Simulation summary

cubic Rb2AgMnF6 (Fm-3m), -0.8% uniaxial strain along [111] by vdW-DF-cx => computed VBM–CBM gap 0.00 eV
orthorhombic Sr2BiTaO6 (Pmm2), at 8 GPa by HSE => computed VBM–CBM gap 2.41 eV
hexagonal RbC8 (P6/mmm), +3% biaxial strain in the (0001) plane by PBE+D3(BJ) => computed VBM–CBM gap 0.00 eV [observed: unstrained RbC8 (phase not stated): band gap = 0 eV (a metal, no gap)]
LiFeNb2O6 (Pmm2), at 8 GPa by LDA => computed VBM–CBM gap 0.00 eV
HgSiS3, 2D sheet by rev-vdW-DF2 => computed VBM–CBM gap 0.00 eV
orthorhombic TaWMo2Si8 (Cmm2), at 1.5 GPa by GGA-PBE => computed VBM–CBM gap 0.00 eV
chalcopyrite CuInS2 (I-42d), -3% biaxial strain in the (100) plane by PBE+D3 => computed VBM–CBM gap 0.00 eV [observed: unstrained CuInS2 (chalcopyrite, I-42d): band gap = 1.55 eV (single crystal, optical absorption)]
tetragonal PbHfO3 (P4mm) by GGA-PBEsol => computed VBM–CBM gap 2.19 eV [observed: PbHfO3 (perovskite, Pbam): band gap = 3.4 eV (optical measurement)]
monoclinic Mo4SSe3Te4 (Pm), -2.4% uniaxial strain along [010] by HSE06@PBE => computed VBM–CBM gap 0.87 eV
tetragonal Mg2CdZnO4 (P4mm), +0.8% uniaxial strain along [110] by PBE0@PBE => computed VBM–CBM gap 2.82 eV
orthorhombic Ta3Ge2Si4 (Fmm2), on the lattice of W3Ge2Si4 by WC => computed VBM–CBM gap 0.00 eV
rhombohedral GeTe by HSE => computed VBM–CBM gap 0.63 eV [observed: optical gap = 0.5 eV]